Computed values

compound	symmetry	system	method	result	measured
Zn$_2$HgS$_2$Se	Cm, no. 8	-	MACE-MPA-0 (machine-learned potential)	shear modulus (VRH average) 23.49 GPa; polycrystalline Young's modulus (Hill) 62.07 GPa; Poisson's ratio (Voigt–Reuss–Hill average) 0.321; longitudinal wave speed c$_L$ in a polycrystal 3.986 km/s; shear sound speed (polycrystalline) 2.046 km/s; Debye temperature from elastic constants 238.5 K	-
Ge$_4$Sn	I-4m2, no. 119	-	PET-OMat-S (machine-learned potential)	shear modulus (VRH average) 33.58 GPa; polycrystalline Young's modulus (Hill) 82.48 GPa; elastic stiffness coefficient c$_{11}$ 99.45 GPa; elastic stiffness coefficient c$_{12}$ 16.68 GPa; elastic stiffness coefficient c$_{13}$ 35.32 GPa; elastic stiffness coefficient c$_{33}$ 81.19 GPa	-
SnSi$_4$C$_5$	I-4m2, no. 119	-	MACE-MPA-0 (machine-learned potential)	shear modulus (VRH average) 122.8 GPa; polycrystalline Young's modulus (Hill) 304.5 GPa; elastic stiffness coefficient c$_{11}$ 404.9 GPa; elastic stiffness coefficient c$_{12}$ 29.42 GPa; elastic stiffness coefficient c$_{13}$ 145.4 GPa; elastic stiffness coefficient c$_{33}$ 306.9 GPa	-
Sc$_3$InB	Pm-3m, no. 221	at the lattice parameters of Sc$_3$InN	PET-OMat-S (machine-learned potential)	shear modulus (VRH average) 61.66 GPa; polycrystalline Young's modulus (Hill) 157.9 GPa; elastic stiffness coefficient c$_{11}$ 222.8 GPa; elastic stiffness coefficient c$_{12}$ 68.78 GPa; elastic stiffness coefficient c$_{44}$ 53.13 GPa; Poisson's ratio (Voigt–Reuss–Hill average) 0.281	-
Hg$_5$S$_3$Se$_2$	R3m, no. 160	-	PET-MAD-S 1.6 (machine-learned potential)	shear modulus (VRH average) 12.67 GPa; polycrystalline Young's modulus (Hill) 35.07 GPa; elastic stiffness coefficient c$_{11}$ 72.19 GPa; elastic stiffness coefficient c$_{12}$ 40.71 GPa; elastic stiffness coefficient c$_{13}$ 37.15 GPa; elastic stiffness coefficient c$_{33}$ 77.47 GPa	-
BaMnIrAs$_2$	I-4m2, no. 119	-	SevenNet-0 (machine-learned potential)	shear modulus (VRH average) 20.92 GPa; polycrystalline Young's modulus (Hill) 55.68 GPa; elastic stiffness coefficient c$_{11}$ 100.1 GPa; elastic stiffness coefficient c$_{12}$ 43.24 GPa; elastic stiffness coefficient c$_{13}$ 38.20 GPa; elastic stiffness coefficient c$_{33}$ 65.74 GPa	-
spinel CdIn2O4	Fd-3m	-	SevenNet-0+D3(BJ) (machine-learned potential)	shear modulus (VRH average) 38.67 GPa; polycrystalline Young's modulus (Hill) 105.9 GPa; elastic stiffness coefficient c$_{11}$ 168.4 GPa; elastic stiffness coefficient c$_{12}$ 117.9 GPa; elastic stiffness coefficient c$_{44}$ 51.46 GPa; Poisson's ratio (Voigt–Reuss–Hill average) 0.369	-
TiVMoN$_3$	P3m1, no. 156	-	PET-OMat-S (machine-learned potential)	shear modulus (VRH average) 115.0 GPa; polycrystalline Young's modulus (Hill) 304.6 GPa; elastic stiffness coefficient c$_{11}$ 445.2 GPa; elastic stiffness coefficient c$_{12}$ 182.3 GPa; elastic stiffness coefficient c$_{13}$ 232.6 GPa; elastic stiffness coefficient c$_{33}$ 410.8 GPa	-
Li$_4$AgF$_5$	R-3m, no. 166	-	PET-MAD-S 1.6 (machine-learned potential)	shear modulus (VRH average) 17.15 GPa; polycrystalline Young's modulus (Hill) 47.78 GPa; elastic stiffness coefficient c$_{11}$ 132.1 GPa; elastic stiffness coefficient c$_{12}$ 47.35 GPa; elastic stiffness coefficient c$_{13}$ 36.45 GPa; elastic stiffness coefficient c$_{33}$ 163.5 GPa	-
TaSiC2	P3m1	-	PET-MAD-S 1.6 (machine-learned potential)	shear modulus (VRH average) 95.01 GPa; polycrystalline Young's modulus (Hill) 247.7 GPa; elastic stiffness coefficient c$_{11}$ 357.0 GPa; elastic stiffness coefficient c$_{12}$ 91.16 GPa; elastic stiffness coefficient c$_{13}$ 161.7 GPa; elastic stiffness coefficient c$_{33}$ 356.6 GPa	-
CdZnGeO$_4$	Pmma, no. 51	-	DFT (PBE)	shear modulus (VRH average) 54.78 GPa; polycrystalline Young's modulus (Hill) 145.5 GPa; Poisson's ratio (Voigt–Reuss–Hill average) 0.328; longitudinal wave speed c$_L$ in a polycrystal 5.907 km/s; shear sound speed (polycrystalline) 2.989 km/s	-
cubic perovskite CaSnO$_3$	-	-	DFT (PBEsol)	shear modulus (VRH average) 87.77 GPa; polycrystalline Young's modulus (Hill) 223.0 GPa; elastic stiffness coefficient c$_{11}$ 321.2 GPa; elastic stiffness coefficient c$_{12}$ 82.33 GPa; elastic stiffness coefficient c$_{44}$ 71.29 GPa	CaSnO3 (Pnma): shear modulus = 89.3 GPa (powder, ultrasonic interferometry)
PbS	Fm-3m, no. 225	at the lattice parameters of PbSe	vdW-DF-cx	shear modulus (VRH average) 27.19 GPa; polycrystalline Young's modulus (Hill) 65.68 GPa; elastic stiffness coefficient c$_{11}$ 91.89 GPa; elastic stiffness coefficient c$_{12}$ 10.23 GPa; elastic stiffness coefficient c$_{44}$ 20.60 GPa	unstrained PbS (Fm-3m): C44 = 23 GPa (300 K); unstrained PbS (galena, Fm-3m): shear modulus = 31.9 GPa (298 K, Voigt-Reuss-Hill average), C12 = 29.8 GPa (single crystal, 298 K); unstrained PbS (rock salt, Fm-3m): Young's modulus = 70.2 GPa (ultrasonic sound velocity), C11 = 127 GPa (300 K)
cubic perovskite BaZrO$_3$	-	-	PET-OMAD-S (machine-learned potential)	shear modulus (VRH average) 92.62 GPa; polycrystalline Young's modulus (Hill) 231.1 GPa; elastic stiffness coefficient c$_{11}$ 304.1 GPa; elastic stiffness coefficient c$_{12}$ 77.07 GPa; elastic stiffness coefficient c$_{44}$ 80.83 GPa; Poisson's ratio (Voigt–Reuss–Hill average) 0.248	shear modulus = 103 GPa, Young's modulus = 243 GPa, Poisson's ratio = 0.31
Cd3SSeTe	P3m1	-	DFT (PBEsol)	shear modulus (VRH average) 14.80 GPa; polycrystalline Young's modulus (Hill) 40.37 GPa; elastic stiffness coefficient c$_{11}$ 69.96 GPa; elastic stiffness coefficient c$_{12}$ 41.83 GPa; elastic stiffness coefficient c$_{13}$ 35.10 GPa; elastic stiffness coefficient c$_{33}$ 80.62 GPa	-
α-GeTe	R3m	-	DFT (LDA)	shear modulus (VRH average) 35.80 GPa; polycrystalline Young's modulus (Hill) 85.80 GPa; elastic stiffness coefficient c$_{11}$ 113.2 GPa; elastic stiffness coefficient c$_{12}$ 19.45 GPa; elastic stiffness coefficient c$_{13}$ 28.06 GPa	shear modulus = 20 GPa (resonant ultrasound spectroscopy at room temperature), Young's modulus = 50.9 GPa (resonant ultrasound spectroscopy at room temperature)
TlGaBi$_2$	P4/mmm, no. 123	-	SevenNet-0 (machine-learned potential)	shear modulus (VRH average) 3.87 GPa; polycrystalline Young's modulus (Hill) 11.19 GPa; elastic stiffness coefficient c$_{11}$ 42.27 GPa; elastic stiffness coefficient c$_{12}$ 38.86 GPa; elastic stiffness coefficient c$_{13}$ 29.63 GPa; elastic stiffness coefficient c$_{33}$ 36.71 GPa	-
Pb4MgS4Se	Cm	-	PET-OMat-S (machine-learned potential)	shear modulus (VRH average) 26.08 GPa; polycrystalline Young's modulus (Hill) 66.28 GPa; Poisson's ratio (Voigt–Reuss–Hill average) 0.271; longitudinal wave speed c$_L$ in a polycrystal 3.489 km/s; shear sound speed (polycrystalline) 1.957 km/s; Debye temperature from elastic constants 219.3 K	-
ScGa$_5$N$_6$	Cm, no. 8	-	GFN1-xTB (tight binding)	shear modulus (VRH average) 40.30 GPa; polycrystalline Young's modulus (Hill) 106.9 GPa; Poisson's ratio (Voigt–Reuss–Hill average) 0.326; longitudinal wave speed c$_L$ in a polycrystal 5.404 km/s; shear sound speed (polycrystalline) 2.744 km/s; Debye temperature from elastic constants 396.1 K	-
Ti3Co3Ge2Si	P-6	-	SevenNet-0 (machine-learned potential)	shear modulus (VRH average) 49.05 GPa; polycrystalline Young's modulus (Hill) 134.2 GPa; elastic stiffness coefficient c$_{11}$ 215.2 GPa; elastic stiffness coefficient c$_{12}$ 130.2 GPa; elastic stiffness coefficient c$_{13}$ 152.2 GPa; elastic stiffness coefficient c$_{33}$ 241.7 GPa	-
TiNb$_2$MoN$_4$	P2/m, no. 10	-	PET-OMat-S (machine-learned potential)	shear modulus (VRH average) 168.0 GPa; polycrystalline Young's modulus (Hill) 423.0 GPa	-
Cs$_2$NaGaCl$_6$	P4/mmm, no. 123	-	PET-OMat-S (machine-learned potential)	shear modulus (VRH average) 9.83 GPa; polycrystalline Young's modulus (Hill) 24.58 GPa; elastic stiffness coefficient c$_{11}$ 40.63 GPa; elastic stiffness coefficient c$_{12}$ 10.89 GPa; elastic stiffness coefficient c$_{13}$ 7.32 GPa; elastic stiffness coefficient c$_{33}$ 22.46 GPa	-
SnZr$_5$N$_8$	F-43m, no. 216	-	PET-OMat-S (machine-learned potential)	shear modulus (VRH average) 80.85 GPa; polycrystalline Young's modulus (Hill) 211.8 GPa; elastic stiffness coefficient c$_{11}$ 264.9 GPa; elastic stiffness coefficient c$_{12}$ 146.5 GPa; elastic stiffness coefficient c$_{44}$ 99.62 GPa; Poisson's ratio (Voigt–Reuss–Hill average) 0.310	-
In$_4$Ga$_3$AlN$_8$	Pm, no. 6	-	PET-OMat-S+D3(BJ) (machine-learned potential)	shear modulus (VRH average) 74.21 GPa; polycrystalline Young's modulus (Hill) 190.8 GPa; Poisson's ratio (Voigt–Reuss–Hill average) 0.285; empirical-model Hv 11.21 GPa; longitudinal wave speed c$_L$ in a polycrystal 6.285 km/s; shear sound speed (polycrystalline) 3.446 km/s	-
rock-salt InN	Fm-3m	-	DFT (LDA)	shear modulus (VRH average) 110.7 GPa; polycrystalline Young's modulus (Hill) 279.4 GPa; elastic stiffness coefficient c$_{11}$ 310.6 GPa; elastic stiffness coefficient c$_{12}$ 137.3 GPa; elastic stiffness coefficient c$_{44}$ 130.5 GPa	-
HfTiN	Pmn2$_1$, no. 31	-	PET-OMAD-S (machine-learned potential)	shear modulus (VRH average) 110.0 GPa; polycrystalline Young's modulus (Hill) 273.7 GPa	-
Ti$_2$PtNiSn$_2$	R3m, no. 160	-	MACE-MPA-0 (machine-learned potential)	shear modulus (VRH average) 53.31 GPa; polycrystalline Young's modulus (Hill) 140.7 GPa; elastic stiffness coefficient c$_{11}$ 203.0 GPa; elastic stiffness coefficient c$_{12}$ 97.14 GPa; elastic stiffness coefficient c$_{13}$ 92.45 GPa; elastic stiffness coefficient c$_{33}$ 201.1 GPa	-
In$_3$B$_2$PSb$_4$	R3m, no. 160	-	MACE-MPA-0 (machine-learned potential)	shear modulus (VRH average) 11.18 GPa; polycrystalline Young's modulus (Hill) 31.06 GPa; elastic stiffness coefficient c$_{11}$ 57.87 GPa; elastic stiffness coefficient c$_{12}$ 28.79 GPa; elastic stiffness coefficient c$_{13}$ 46.71 GPa; elastic stiffness coefficient c$_{33}$ 94.93 GPa	-
Pt$_4$GeSi$_3$	Pm, no. 6	-	PET-OMAD-S (machine-learned potential)	shear modulus (VRH average) 59.33 GPa; polycrystalline Young's modulus (Hill) 160.4 GPa	-
CrMn2AlN	P4/mmm	-	PET-OMat-S (machine-learned potential)	shear modulus (VRH average) 89.68 GPa; polycrystalline Young's modulus (Hill) 229.3 GPa; elastic stiffness coefficient c$_{11}$ 317.2 GPa; elastic stiffness coefficient c$_{12}$ 90.20 GPa; elastic stiffness coefficient c$_{13}$ 103.5 GPa; elastic stiffness coefficient c$_{33}$ 322.3 GPa	-
InGaP$_2$	P3m1, no. 156	-	PET-OMat-S (machine-learned potential)	shear modulus (VRH average) 37.30 GPa; polycrystalline Young's modulus (Hill) 94.06 GPa; elastic stiffness coefficient c$_{11}$ 116.8 GPa; elastic stiffness coefficient c$_{12}$ 45.37 GPa; elastic stiffness coefficient c$_{13}$ 30.01 GPa; elastic stiffness coefficient c$_{33}$ 145.8 GPa	-
CuCoAl	Pmmm, no. 47	-	PET-OMat-S (machine-learned potential)	shear modulus (VRH average) 57.24 GPa; polycrystalline Young's modulus (Hill) 148.5 GPa; Poisson's ratio (Voigt–Reuss–Hill average) 0.297; longitudinal wave speed c$_L$ in a polycrystal 5.841 km/s; shear sound speed (polycrystalline) 3.137 km/s; Debye temperature from elastic constants 430.4 K	-